Simulation summary

## orthorhombic Co1 Mo1 Ru1 (Amm2)
GGA-PBEsol results
cell volume per atom: 13 Å^3/atom

## monoclinic Nb1 Ta2 W5 (Pm)
GGA-PBEsol results
formation energy from the elements: -0.1 eV per atom

## orthorhombic Ca1 O3 Pt1 (Cmcm), [100], [010] shear strain component = +2.25%
HSE06 hybrid DFT results
calculated energy gap: 3.0 eV

## Heusler MnCo2Ge, (111) in-plane biaxial strain of -1%
HSE06 hybrid DFT results
N(E) within ~0.2 eV of E_F: 0.390 states/eV per atom
spin polarisation of the electronic states near the Fermi level: -14.12 %
highest spin moment of any atom: 3.604 μ_B
strain energy per atom: 2.627 meV/atom
mean in-plane stress (negative in compression): -3.790 GPa
observed: unstrained MnCo2Ge (Fm-3m): ordered moment 3.61 μB (for Mn, spin moment, neutron scattering)

## monoclinic C10H6B2F4N4 (C2/m), P = 4 GPa
r²SCAN+D3(BJ) results
cell volume per atom: 9 Å^3/atom
observed: C10H6B2F4N4 (C2/m) at ambient pressure: volume 11.02 Å³/atom (295 K, diffraction)

## hcp Ar (P63/mmc)
DFT-LDA results
cell volume per atom: 30 Å^3/atom

## trigonal As2 B1 In1 (P3m1), using the InBP2 cell parameters
HSE06 hybrid DFT results
calculated energy gap: 0.0 eV

## tetragonal Al2 Ba1 S4 (I422)
HSE06 hybrid DFT results
formation energy from the elements: -1.6 eV per atom